Within HSE06, AlMgBa in I4/mmm (remark: without LO-TO splitting) is found to have a highest optical phonon frequency at Γ of 285 1/cm. Within r²SCAN, AuBO$_{2}$ in Cc (remark: without LO-TO splitting) is found to have a highest optical phonon frequency at Γ of 1347 1/cm. Hg$_{4}$MgSe$_{2}$Te$_{3}$ in R3m was studied in MACE-MPA-0 (machine-learned potential) (remark: without LO-TO splitting), where its highest optical phonon frequency at Γ equals 245 1/cm. Al$_{4}$Sb$_{3}$As in R$\bar{3}$m was studied in HSEsol (remark: without LO-TO splitting), where its highest optical phonon frequency at Γ equals 290 1/cm. Within PBEsol, PbCaSr$_{2}$S$_{4}$ in P2/m (remark: without LO-TO splitting) is found to have a highest optical phonon frequency at Γ of 253 1/cm. Within PBEsol, MgLiSeCl in R3m (remark: without LO-TO splitting) is found to have a highest optical phonon frequency at Γ of 354 1/cm. Within HSE12s, wurtzite magnesium telluride (+0.75% biaxial strain in the (0001) plane) (remark: without LO-TO splitting) is found to have a highest optical phonon frequency at Γ of 263 1/cm. Cd2HgZn3S6 in P3m1 (+1% biaxial strain in the (10-10) plane) was studied in r²SCAN (remark: without LO-TO splitting), where its highest optical phonon frequency at Γ equals 334 1/cm. Cd$_{2}$RaP$_{2}$ in P$\bar{3}$m1 was studied in r²SCAN (remark: without LO-TO splitting), where its highest optical phonon frequency at Γ equals 259 1/cm. GaBiO$_{2}$S in P4mm was studied in PBEsol (remark: without LO-TO splitting), where its highest optical phonon frequency at Γ equals 509 1/cm. Within PBEsol, Zn$_{2}$SSe in P3m1 (remark: without LO-TO splitting) is found to have a highest optical phonon frequency at Γ of 302 1/cm. As measured, ZnS (F-43m) has a highest zone-centre phonon of 277 cm⁻¹ (Raman scattering at room temperature). Within PBEsol, zinc sulfide in R3m (remark: without LO-TO splitting) is found to have a highest optical phonon frequency at Γ of 337 1/cm. layered hexagonal MoMgN$_{2}$ was studied in PBEsol (remark: without LO-TO splitting), where its highest optical phonon frequency at Γ equals 781 1/cm. Within PBEsol, Cu3Au-type Pt$_{3}$Hf (remark: without LO-TO splitting) is found to have a highest optical phonon frequency at Γ of 169 1/cm. antimony sulfobromide in C2/m (at 4 GPa) was studied in vdW-DF2 (remark: without LO-TO splitting), where its highest optical phonon frequency at Γ equals 294 1/cm. Within r²SCAN, Pb4SiGe3 in R3m (remark: without LO-TO splitting) is found to have a highest optical phonon frequency at Γ of 377 1/cm.